Simulation summary

PET-OMAD-S (machine-learned potential) predicts that orthorhombic HfTa₂C₃ (Immm, No. 71) has a min. optical phonon freq. at Γ (imag. as negative) of 119.9 cm⁻¹.

rev-vdW-DF2 predicts that cubic CsGeI3 (Pm-3m) has a min. optical phonon freq. at Γ (imag. as negative) of -71.54 cm⁻¹.

PBE predicts that tetragonal Hf₂GeSiO₈ (I-4m2, No. 119) (+4.5% shear strain between [110] and [001]) has a conduction-band effective mass of 0.62 m_e.

PW91 predicts that rhombohedral Ta₂Nb₂WP₅ (R-3m, No. 166) has a near-Fermi-level density of states (DOS, window half-width ≈ 0.2 eV) of 0.728 states/eV per atom.

SevenNet-l3i5 (machine-learned potential) gives monoclinic ZrNb₃O₈ (Cm, No. 8) a min. optical phonon freq. at Γ (imag. as negative) of 48.94 cm⁻¹.

PET-MAD-S 1.6 (machine-learned potential) gives ZrTi3Si4 (Cc) (+0.75% biaxial strain in the (001) plane) an average volume per atom of 15.8 A^3/atom.

LDA gives orthorhombic zirconium disulfide (ZrS₂) (Pca2₁, No. 29) a theoretical direct band gap of 1.081 eV.

HSE06@PBE predicts that hexagonal Mo₂S₃Se (P-6m2, No. 187) has a theoretical energy band gap of 1.22 eV. In experiments on Mo2S3Se (alloy, P63/mmc), the optical gap is 1.79 eV (1 layer, photoluminescence).

PET-OMat-S (machine-learned potential) gives WTi3O8 (P2/m) (+1.5% shear strain between [010] and [001]) an E(ε) − E(0) of -0.333 meV per atom and a shear component of the stress tensor of 0.678 GPa.

LDA gives GeSi4C4Sn (P3m1) (at 2 GPa) a theoretical energy band gap of 0.00 eV.

PBEsol gives hexagonal gallium phosphide (+2.4% uniaxial strain along [11-20]) (remark: doubtful) a conduction-band effective mass of 0.33 m_e. Experiment gives unstrained GaP (F-43m) an electron mass of 0.35 m_e (298 K).

PBE gives cubic perovskite AgMgF3 (Pm-3m) an average volume per atom of 12.9 A^3/atom.

LDA predicts that Li5PS4Cl2 (Amm2) (+1.5% uniaxial strain along [010], other dimensions held) has a theoretical energy band gap of 2.58 eV.

PBE gives tetragonal MoTaNbC₃ (I4mm, No. 107) (remark: doubtful: it includes the strain energy of another functional's geometry) an enthalpy of formation of -0.37 eV per atom.

r²SCAN predicts that HgTe (P3221) (at 2 GPa) has an average volume per atom of 30.1 A^3/atom. In experiments on HgTe (F-43m) at ambient pressure, the volume is 33.50 Å³/atom (diffraction).

HSE06 gives rhombohedral PbSc₂ZrO₆ (R32, No. 155) a theoretical energy band gap of 3.53 eV.